## nickel antimonide Ni3Sb (#221)
r2SCAN meta-GGA results
volume: 12.6 Å³ per atom
lab value: Ni3Sb (Pmmn): volume = 13.02 Å³/atom (diffraction)